When CsCl-type MgPd (space group Pm-3m) is calculated with DFT-r2SCAN, the atomic volume is 15.7 A^3/atom. As measured, it has a volume of 15.78 Å³/atom (diffraction).